Calculated properties

When GeSb$_{2}$Se$_{2}$Te$_{2}$ [No. 160] is calculated with rev-vdW-DF2, the unit-cell parameter a is 4.152 Å and the cell parameter along the c axis is 40.05 Å. When a two-dimensional (2D) nanosheet of CrSiTe$_{3}$ is calculated with r2SCAN, the unit-cell parameter a is 6.832 Å and the thickness between the outermost atoms is 3.458 Å. When In2AlP2Sb [Imm2] is calculated with PBEsol, the unit-cell parameter a is 4.191 Å, the b-axis length is 4.233 Å, the cell parameter along the c axis is 17.87 Å, the mass per unit volume is 4.613 g/cm^3, the average nearest-neighbor distance is 2.526 Å and the min. internuclear distance is 2.433 Å. When PbSiO3 [Pm-3m] is calculated with PBEsol, the unit-cell parameter a is 3.707 Å. We ran r2SCAN on C substituting for H in fluorite-type NbH2 [Fm-3m] (1 in 16) and found that its unit-cell parameter a is 4.613 Å, its mean dopant-site bond length (CN = 4) is 1.990 Å and its atomic volume change ΔΩ/Ω$_{0}$ is 4.589 %. When 6R-CaSi$_{2}$ is calculated with PBE, the unit-cell parameter a is 3.878 Å, the cell parameter along the c axis is 30.35 Å, the mass per unit volume is 2.425 g/cm^3, the average nearest-neighbor distance is 2.613 Å and the min. internuclear distance is 2.386 Å. Experimentally, it has a = 3.855, c = 30.6 Å (C12) and a density of 2.5 g/cm³ (C12). We ran PBEsol on C substituting for N (next to 1 Al and 3 Ga) in GaAlN2 [P3m1] (1 in 18) and found that its unit-cell parameter a is 3.146 Å, its cell parameter along the c axis is 5.132 Å, its mean dopant-site bond length (CN = 4) is 1.952 Å and its atomic volume change ΔΩ/Ω$_{0}$ is 0.737 %. When Sr$_{2}$CuO$_{2}$I$_{2}$ [No. 139] is calculated with PBE+D3(BJ), the unit-cell parameter a is 4.036 Å, the cell parameter along the c axis is 19.54 Å, the mass per unit volume is 5.475 g/cm^3, the average nearest-neighbor distance is 2.563 Å and the average interlayer spacing is 9.768 Å. Experimentally, it has a = 4.03 Å (K2NiF4 type). When Al$_\text{Sn}$ in Ti$_{6}$BSn$_{2}$ [No. 189] (substituted fraction x = 1/6) is calculated with PBE, the unit-cell parameter a is 7.155 Å, the cell parameter along the c axis is 3.407 Å, the mean dopant-site bond length (CN = 9) is 2.811 Å and the atomic volume change ΔΩ/Ω$_{0}$ is -1.250 %. When the magnesium cadmium zinc sulfide MgCd$_{2}$ZnS$_{4}$ [No. 156] is calculated with PBEsol, the unit-cell parameter a is 4.005 Å and the cell parameter along the c axis is 13.15 Å. When Ga2CO [P3m1] is calculated with PBEsol, the unit-cell parameter a is 3.301 Å, the cell parameter along the c axis is 5.227 Å, the mass per unit volume is 5.638 g/cm^3, the average nearest-neighbor distance is 1.968 Å and the min. internuclear distance is 1.937 Å. When F$_\text{O}$ in ordered Sn$_{0.5}$Si$_{0.5}$O$_{2}$ [No. 82] (12.5% F substitution) is calculated with PBEsol, the unit-cell parameter a is 5.277 Å, the cell parameter along the c axis is 8.467 Å, the ⟨d$_{NN}$⟩ at the dopant site is 1.624 Å and the atomic volume change ΔΩ/Ω$_{0}$ is 8.520 %. We ran r2SCAN on the strontium copper oxide SrCu$_{2}$O$_{2}$ [No. 141] and found that its unit-cell parameter a is 5.458 Å, its cell parameter along the c axis is 9.843 Å, its mass per unit volume is 5.590 g/cm^3, its average nearest-neighbor distance is 1.964 Å and its mean separation ⟨d⟩ between strontium and its 6 closest neighbors is 2.638 Å. Experimentally, SrCu2O2 (I41/amd) has a = 5.48, c = 9.82 Å and a density of 5.51 g/cm³ (single crystal, direct density measurement). When As$_\text{Si}$ (next to 4 Si) in SnGeSi$_{4}$ [No. 156] (substituted fraction x = 1/16) is calculated with r2SCAN, the unit-cell parameter a is 4.028 Å, the cell parameter along the c axis is 9.793 Å, the mean dopant-site bond length (CN = 4) is 2.487 Å and the atomic volume change ΔΩ/Ω$_{0}$ is 0.556 %. When As$_\text{S}$ in Sn$_{2}$PtSSe$_{5}$ [No. 156] (substituted fraction x = 1/4) is calculated with rev-vdW-DF2, the unit-cell parameter a is 3.822 Å, the cell parameter along the c axis is 16.88 Å, the mean dopant-site bond length (CN = 3) is 2.542 Å and the atomic volume change ΔΩ/Ω$_{0}$ is -0.406 %. When B$_\text{Si}$ in 3C-SiC (substituted fraction x = 1/16) is calculated with r2SCAN, the unit-cell parameter a is 4.326 Å, the mean dopant-site bond length (CN = 4) is 1.754 Å and the atomic volume change ΔΩ/Ω$_{0}$ is -1.975 %. When Sb substituting for Te (next to 6 Ge) in Sc2Ge2Te5 [P-3m1] (1 in 20) is calculated with r2SCAN+rVV10, the unit-cell parameter a is 4.149 Å, the cell parameter along the c axis is 17.12 Å, the mean dopant-site bond length (CN = 6) is 2.860 Å and the atomic volume change ΔΩ/Ω$_{0}$ is -0.838 %. When S substituting for P (site 2 of 2) in Al4P3As [Amm2] (1 in 18) is calculated with r2SCAN, the unit-cell parameter a is 3.901 Å, the b-axis length is 7.802 Å, the cell parameter along the c axis is 11.05 Å, the mean dopant-site bond length (CN = 4) is 2.448 Å and the atomic volume change ΔΩ/Ω$_{0}$ is -0.407 %. We ran PBE on CoNiSi2 [Pmn21] and found that its unit-cell parameter a is 3.159 Å, its b-axis length is 5.221 Å, its cell parameter along the c axis is 5.801 Å, its mass per unit volume is 6.032 g/cm^3, its average nearest-neighbor distance is 2.278 Å and its min. internuclear distance is 2.264 Å. We ran PBEsol on the barium nickel sulfide BaNiS$_{2}$ [No. 129] and found that its unit-cell parameter a is 4.350 Å, its cell parameter along the c axis is 8.790 Å, its mass per unit volume is 5.194 g/cm^3, its average nearest-neighbor distance is 2.485 Å and its min. internuclear distance is 2.267 Å. When BaNiS2 (P4/nmm) is measured, a = 4.44, c = 8.912 Å (300 K, synchrotron powder XRD) and the density is 4.93 g/cm³ (tetragonal, single crystal, from cell volume, X-ray). We ran r2SCAN on the hafnium zirconium titanium nitride HfZr$_{2}$TiN$_{4}$ [No. 123] and found that its unit-cell parameter a is 4.500 Å and its cell parameter along the c axis is 4.500 Å. We ran PBE+D3(BJ) on Sb2SeTe2 [R3m] and found that its unit-cell parameter a is 4.193 Å, its cell parameter along the c axis is 29.09 Å, its mass per unit volume is 6.498 g/cm^3, its average nearest-neighbor distance is 2.953 Å and its average interlayer spacing is 9.698 Å. We ran LDA on cubic perovskite CsCaCl$_{3}$ and found that its unit-cell parameter a is 5.244 Å. Experimentally, it has a = 5.396 Å (perovskite). When N substituting for O (site 3 of 3) in Al4CO4 [Cmc21] (1 in 16) is calculated with PBEsol, the unit-cell parameter a is 5.784 Å, the b-axis length is 8.615 Å, the cell parameter along the c axis is 9.069 Å, the mean dopant-site bond length (CN = 3) is 1.883 Å and the atomic volume change ΔΩ/Ω$_{0}$ is 0.543 %.